Simulation summary

SnGe2Si (C2/c) | DFT (r2SCAN) (remark: without spin-orbit coupling) | computed electronic band gap: 0.1 eV
Li2BeTc4N8 (R-3m) | r2SCANh | computed electronic band gap: 0.8 eV
NaNi4O8 (Cmcm) | DFT (r2SCAN) | computed electronic band gap: 0.1 eV
Mg₂(CH₂O₂N)(BO₃) (P2₁) | hybrid DFT (HSE06) | computed electronic band gap: 6.2 eV
Na₂BaTc₂O₁₁P₂ (R32) | hybrid DFT (HSE06) | computed electronic band gap: 3.0 eV
InRbTe₂ (C2/c) | hybrid DFT (HSE06) | computed electronic band gap: 2.2 eV
SrCu2S2 (I41/amd) | hybrid DFT (HSE06) | computed electronic band gap: 3.1 eV
AlVO4 (P3121) | hybrid DFT (HSE06) | computed electronic band gap: 5.1 eV
InVO4 (P21) | DD-RSH-CAM with spin-orbit coupling | computed electronic band gap: 3.9 eV
Al₁₀FeMn (P312) | DFT (r2SCAN) | computed electronic band gap: 0.0 eV
Ga2GeSi2Te3 (R3m) | hybrid DFT (HSE06) | computed electronic band gap: 0.6 eV
Ru₂Sc₂Ba₅O₁₃ (Cmcm) | hybrid DFT (HSE06) | computed electronic band gap: 2.2 eV
AlBeLiO₃ (R3m) | hybrid DFT (HSE06) | computed electronic band gap: 8.8 eV
Zr₃P₄S₁₀ (C2/m), spin polarisation off | r2SCAN+rVV10 | computed electronic band gap: 0.4 eV
C₂₁N (P-1) | r2SCAN+rVV10 | computed electronic band gap: 0.1 eV
InZn₃Si (P4/mmm) | DFT (r2SCAN) | computed electronic band gap: 0.0 eV
AlInCuTe₄ (C222₁) | r2SCAN+rVV10 | computed electronic band gap: 0.3 eV
CuCaLiS₂ (P3m1) | hybrid DFT (HSE06) | computed electronic band gap: 3.0 eV
ZnCO3·5H2O (P-1) | hybrid DFT (HSE06) | computed electronic band gap: 6.0 eV
DyVO₄ (dysprosium vanadate) (P4/nbm) | DFT (r2SCAN) (remark: 4f levels left out) | computed electronic band gap: 2.6 eV [experiment: DyVO4 (I41/amd): band gap 3.65 eV (powder, diffuse reflectance)]
CaCl₂F₁₂ (P-3) | DFT (r2SCAN) | computed electronic band gap: 4.0 eV
Ba3ZrO5 (P4/mmm) | DFT (r2SCAN) | computed electronic band gap: 3.1 eV
Cu₂NiTi₃ (P-3m1) | DFT (PBEsol) | computed electronic band gap: 0.0 eV
PdGeF₆ (Fm-3m) | hybrid DFT (HSE06) | computed electronic band gap: 3.6 eV
CrCaBaF₇ (P2/c) | hybrid DFT (HSE06) | computed electronic band gap: 6.0 eV
Ta₃Sr₈NaO₁₅ (P6₃/m) | DFT (r2SCAN) | computed electronic band gap: 0.3 eV
Si₃S₄ (Cmmm) | r2SCAN+rVV10 | computed electronic band gap: 0.0 eV
B3N3I2 (Cm) | hybrid DFT (HSE06) | computed electronic band gap: 1.9 eV
FeNi₅Te₄ (Pc) | DFT (r2SCAN) | computed electronic band gap: 0.0 eV
BaCo2C2 (P4/mbm) | DFT (r2SCAN) | computed electronic band gap: 0.0 eV
Cu2ZnMn3O8 (P4332) | hybrid DFT (HSE06) | computed electronic band gap: 1.0 eV
Pt₃Fe (I4/mmm) | DFT (r2SCAN) | computed electronic band gap: 0.0 eV